According to PBE, hexagonal close-packed Ru (+1.5% biaxial strain in the (10-10) plane) has a lowest optical phonon at the zone centre (negative if imaginary) of 176.5 cm⁻¹.
According to PBEsol, C3Si5 in #38 (remark: without LO-TO splitting) has a top optical phonon of 846 cm⁻¹.
According to PBEsol, a sheet of W2Mo2S5Se3 has a hole mass (harmonic mean over directions) of 0.531 m_e.
According to revTPSS, SnGe7 in #160 (+3% biaxial strain in the (0001) plane) has a density of states within about 0.2 eV of the Fermi level of 0.060 states/eV per atom.
At the r²SCAN level, Y2ScInN4 in #8 (+2% biaxial strain in the (001) plane) shows a volume of 14 Å³ per atom.
According to PBE, Li2TaSbO6 in #83 (at 12 GPa) has a change in volume of -6.625 %.
At the PBE level, θ-Al2O3 (+3% uniaxial strain along [010]) shows an energy relative to the unstrained cell of 8.336 meV/atom and a uniaxial stress, positive in tension of 9.130 GPa.
According to revPBE, YAlN2 in I41/amd has a computed smallest direct gap of 1.204 eV.
According to SevenNet-l3i5 (machine-learned potential), Ba2NiWO6 in #225 has a volume of 14 Å³ per atom. When it is measured, the volume is 13.12 Å³/atom (diffraction).
According to PBE, Y2Al3BN6 in #156 (on the lattice of In2Al3BN6) has a mean distance to the nearest neighbour of 1.866 Å and a mean distance from the Y site to its 4 nearest neighbours of 2.142 Å.
At the PBEsol level, PdCoNi2 in F-43m shows a net moment of 0.9 μB per atom.
At the SCAN level, Ge6SeTe5 in #8 shows an energy of formation of -0.1 eV per atom.
According to EAM (force field), CuTaCo2 in #123 (remark: doubtful: it relaxed to a cell whose proportions differ from the given one's by over 8%) has a volume of 13 Å³ per atom.
According to PET-MAD-S 1.6 (machine-learned potential), Ga2Al3As5 in #160 has a lowest optical phonon at the zone centre (negative if imaginary) of 45.23 cm⁻¹.
At the PET-OMAD-S (machine-learned potential) level, a sheet of HfTiSe4 (+2% uniaxial strain along a shortest lattice vector) shows an energy relative to the unstrained cell of 2.721 meV/atom and a uniaxial stress, positive in tension of 1.148 N/m.
At the PBEsol level, MgHgS2 in #115 shows a lattice constant a of 4.113 Å, a lattice constant c of 5.653 Å, a density of 5.018 g/cm³ and a mean distance to the nearest neighbour of 2.472 Å.
According to r²SCAN, Nb3VC3Si in P3m1 (-2% uniaxial strain along [1-100]) has a lattice constant a of 3.092 Å, a lattice constant c of 22.72 Å, a density of 6.870 g/cm³, a mean distance to the nearest neighbour of 2.206 Å, a shortest distance from C to its first shell of neighbours of 2.024 Å and a longest distance from C to its first shell of neighbours of 2.249 Å.
According to PBE+D3(BJ), Bi4Sb2Te9 in #12 (-1.5% uniaxial strain along [010]) (remark: doubtful: the gap is so narrow that the bands may be crossed or inverted) has a computed smallest direct gap of 0.133 eV.
At the PBE0@PBE level, Al3As2Sb in #156 (-0.5% biaxial strain in the (0001) plane) shows a computed smallest direct gap of 1.763 eV.
At the PBEsol level, V2MoRu3Si3 in #38 shows a volume of 13 Å³ per atom.
According to PBEsol, SnGe in #194 (remark: doubtful: it includes the strain energy of another functional's geometry) has an energy relative to the Cm structure of 73.27 meV/atom.
According to PBE+D3(BJ), Sn4S3Se5 in #8 has an energy of formation of -0.4 eV per atom.
According to r²SCAN, Pb2CuTeO6 in #87 (+1% biaxial strain in the (001) plane) has a strain normal to the (001) plane of -1.456 %.
At the PBE level, In2AlBi3 in #156 shows a shear modulus (Hill average) of 15.54 GPa, a Young's modulus (Hill average) of 40.40 GPa, an elastic constant C11 of 56.51 GPa, an elastic constant C12 of 24.03 GPa, an elastic constant C13 of 20.14 GPa and an elastic constant C33 of 61.38 GPa.
At the PET-OMat-S (machine-learned potential) level, TiNb2MoN4 in #10 (remark: without LO-TO splitting) shows a top optical phonon of 593 cm⁻¹.
At the LDA level, β-MoSi2 in #180 (remark: doubtful: the gap is so narrow that the bands may be crossed or inverted) shows a computed band gap of 0.0 eV.
At the GFN1-xTB (tight binding) level, InN in #187 (remark: doubtful: the cell is unstable against strain in DFT) shows a bulk modulus of 106 GPa. Experimentally, InN (wurtzite, P63mc) has a bulk modulus of 125.5 GPa (X-ray diffraction).
At the PET-OMat-S (machine-learned potential) level, Ru3Ni in #187 (+1% biaxial strain in the (0001) plane) shows a lowest optical phonon at the zone centre (negative if imaginary) of 130.2 cm⁻¹.
According to PBEsol, spinel Fe2GeO4 has a density of states within about 0.4 eV of the Fermi level of 0.451 states/eV per atom, a spin polarisation near the Fermi level of -98.67 % and a largest spin moment on one atom of 3.396 μB. In the lab, it shows an ordered moment of 4.05 μB (for Fe, 1.8 K, neutron powder diffraction).
According to PET-MAD-S 1.6 (machine-learned potential), SnSi3C4 in #215 (+0.5% uniaxial strain along [111]) (remark: without LO-TO splitting) has a top optical phonon of 828 cm⁻¹.
According to r2SCAN+rVV10, In2ScAlN4 in #8 (+1% uniaxial strain along [100]) has a hole mass (harmonic mean over directions) of 1.466 m_e, an energy relative to the unstrained cell of 0.703 meV/atom and a uniaxial stress, positive in tension of 1.748 GPa.
At the PET-OMat-S (machine-learned potential) level, SnSi5C2Ge4 in #8 shows a volume of 19 Å³ per atom.